Calculated properties

When Ge$_{7}$PF$_{32}$ (space group No. 217) is calculated with optB86b-vdW, the average volume per atom is 15.8 A^3/atom.
When Li$_{2}$PdP$_{2}$O$_{7}$ (space group No. 74) is calculated with r2SCAN+rVV10, the E$_{f}$ is -2.17 eV atom⁻¹.
We ran DFT-r2SCAN on the (111) surface of PdAu (space group Pmma) and found that its γ$_{surf}$ is 1.35 J/m².
When Rb$_{2}$FeO$_{4}$ (space group No. 62) is calculated with DFT-r2SCAN, the bulk elastic modulus is 29 GPa.
We ran DFT-r2SCAN on NaBa3N (space group P63/mmc) and found that its computed E$_{g}$ is 0.00 eV. Experimentally, it has a band gap of 0 eV (metallic, no gap).
We ran the study of a defect (r2SCAN, against HSE06's band edges) on interstitial chlorine ($\mathrm{Cl_{i}}$) in hexagonal CdTe (space group No. 186) and found that its E$_{form}$ (mid-gap Fermi level, growth conditions favoring the defect) is 1.35 eV and its formation energy of the interstitial with the Fermi level at midgap, referenced to the pure element is -0.15 eV.
We ran DFT-r2SCAN on dilute-limit Cu incorporation in ScHf$_{4}$N$_{5}$ (space group No. 166) and found that its solution enthalpy ΔH$_{sol}$ of copper is 1.09 eV, its enthalpy of solution of Cu at saturation is 1.09 eV, its Cu impurity relaxation volume Ω$_{rel}$ is -0.8 Å^3 and its solution enthalpy difference (at saturation minus from the element) is 0.00 eV.
We ran a hydrogen-like model (on r2SCAN+rVV10's band mass) on interstitial Be in BiSbTe3 (space group P2/m) (remark: a hydrogen-like estimate) and found that its donor ionization energy is 0.00 eV and its depth of the defect's deepest level from the nearer band edge is 0.00 eV.
We ran r2SCAN+rVV10 on Ni$_{2}$SnTe$_{2}$ (space group No. 194) and found that its mass density is 7.90 g/cm3, its formation energy with respect to competing phases is -28 meV atom⁻¹, its E$_{coh}$ is 3.94 eV atom⁻¹ and its DOS at the Fermi level is 0.61 per eV per atom.
When BiInTe$_{2}$ (space group No. 166) is calculated with r2SCAN+rVV10, the mass density is 7.28 g/cm3, the formation energy with respect to competing phases is 45 meV atom⁻¹, the E$_{coh}$ is 2.82 eV atom⁻¹ and the DOS at the Fermi level is 0.02 per eV per atom.
We ran DFT-HSE06 on Mg$_{4}$ZnSe$_{5}$ (space group No. 4) and found that its computed E$_{g}$ is 3.46 eV.
When C40 TaGe$_{2}$ is calculated with DFT (LDA), the bulk elastic modulus is 174 GPa.
When Ti$_{3}$B$_{2}$ (space group No. 127) (species: O2) is calculated with DFT-r2SCAN, the energy released on O$_{2}$ uptake is 12.30 eV per molecule and the O$_{2}$ uptake by weight in the first reaction step is 2.4 %.
We ran DFT-HSE06 on β-BiTaO$_{4}$ and found that its computed direct band gap is 4.27 eV, its mass density is 9.19 g/cm3 and its formation energy with respect to competing phases is 13 meV atom⁻¹. Measurements on BiTaO4 (P-1) find a band gap of 3.06 eV (powder, UV-vis diffuse reflectance). Measurements on BiTaO4 (phase not stated) find a density of 9.149 g/cm³ (from XRD lattice parameters).
When Ag$_{8}$Ga$_{7}$CrO$_{16}$(11-20) surface (space group No. 166) is calculated with DFT-r2SCAN, the γ$_{surf}$ is 1.09 J/m².
When Co$_{2}$Al$_{2}$Si (space group No. 164) is calculated with DFT-r2SCAN, the mass density is 5.26 g/cm3, the formation energy with respect to competing phases is 31 meV atom⁻¹, the E$_{coh}$ is 4.71 eV atom⁻¹ and the DOS at the Fermi level is 0.59 per eV per atom.